Calculated properties

| compound | symmetry | case | lab value | method | remark | result |
|---|---|---|---|---|---|---|
| ZrSc$_{2}$PbO$_{6}$ | #121 | - | - | PBEsol | - | conduction-band effective mass 1.52 mₑ |
| 2H-WSe2 | P63/mmc | +1.5% biaxial strain in the (0001) plane | WSe2 (P63/mmc): band gap = 1.2 eV (n-type) | HSE06@PBE | - | computed band gap E$_{g}$ 1.25 eV |
| Al2B3N4P | Imm2 | +3.38% shear strain between [001] and [100] | - | revTPSS | doubtful | hole eff. mass (directional harmonic avg.) 0.404 mₑ |
| VS$_{2}$ | - | 2D slab | - | WC | doubtful | D(E) averaged from about 0.2 eV below to about 0.2 eV above E$_{F}$ 0.773 states/eV per atom; largest single-site spin moment (m$_{max}$) 0.000 Bohr magnetons |
| beta-CsCl | - | - | - | LDA | - | conduction-band effective mass 2.08 mₑ |
| V$_{2}$Nb$_{4}$K$_{2}$O$_{13}$ | #12 | - | - | PBE+U | - | lattice constant a 15.99 Å; lattice constant b 4.020 Å; cell length c 9.649 Å; lattice angle β of the conventional cell 99.50 ° |
| 1T-TiTe2 | P-3m1 | - | formation enthalpy = -0.736 eV/atom | MACE-MPA-0 (machine-learned potential) | doubtful: it includes the strain energy of another functional's geometry | formation energy from the elements -0.70 eV atom⁻¹ |
| rhombohedral Sb | #166 | biaxially strained by -1% in the (10$\bar{1}$0) plane | unstrained Sb (R-3m): volume = 29.99 Å³/atom (78 K, diffraction) | vdW-DF-C09 | - | V/N 30.5 Å3/atom |
| NbCrF$_{6}$ | #139 | biaxially strained by +3% in the (001) plane | - | r²SCAN | - | largest single-site spin moment (m$_{max}$) 3.749 Bohr magnetons; E$_{strain}$ 20.52 meV atom⁻¹; mean biaxial stress (tension positive) 6.379 GPa |
| Sc$_{2}$H$_{3}$P$_{3}$O$_{9}$ | #176 | - | - | r2SCAN0 | - | computed band gap E$_{g}$ 7.87 eV |
| GaAlP2 | Pmn21 | - | - | PBEsol | doubtful | conduction-band effective mass 0.34 mₑ |
| CdS | #194 | uniaxially strained by -1% along [11$\bar{2}$0] | unstrained CdS (P63mc): electronic permittivity = 5.32; unstrained CdS (phase not stated): refractive index = 2.5 (average index, visible) | PBEsol | doubtful | average high-frequency dielectric constant 9.918; mean long-wavelength refractive index 3.149 |